Simulation summary

compound, symmetry, system, theory, remark, mean atomic volume [Å³ per atom], measured
RbKIn₂PbSn, Imm2, -, HSE06 hybrid DFT, -, 35.8, -
Al₃Bi₂SbO₆, C2/m, -, HISS, -, 13.1, -
LaYGeMoO₈, I4̄, -, r2SCAN meta-GGA, -, 12.8, -
TiAg₂, P6/mmm, -, MS2, -, 16.6, -
AlSiCN, P3m1, "biaxial ε∥ = +1.2%, (0001) plane", vdW-DF-cx, -, 10.8, -
Cs₄Ca₄SbPAs₂, I4mm, -, DFT (PBEsol), -, 36.8, -
MgY2ScN, P4/mmm, -, HISS, -, 21.5, -
KLiMg₃O₄, Cm, -, DFT-LDA, -, 11.7, -
HgF₂, Pnma, -, TM, -, 12.9, HgF2 (Fm-3m): volume = 14.17 Å³/atom (diffraction)
CuIn₄AlTe₈, P4̄2m, -, PET-OMat-S (machine-learned potential), -, 35.3, -
Al7Sb, P-6m2, -, r2SCAN+SOC, -, 17.7, -
GeSi3, P3m1, -1.2% biaxial strain in the (0001) plane, LAK, -, 20.8, -
Mg₂HgO₃, C2/c, -, DFT (PBEsol), -, 11.2, -
RbTaF3, Pm-3m, -, DFT (PBEsol), "doubtful: the cells may be in different spin or electronic states, so their differences needn't come from the stated change", 15.7, -
GaNbO₄, F4̄3m, "ε_[110] = +0.75%, uniaxial", r2SCAN meta-GGA, -, 25.0, unstrained GaNbO4 (C2): volume = 12.59 Å³/atom (diffraction)
Ni7Al, I4/mmm, +1.5% biaxial strain in the (100) plane, DFT (PBEsol), -, 10.7, -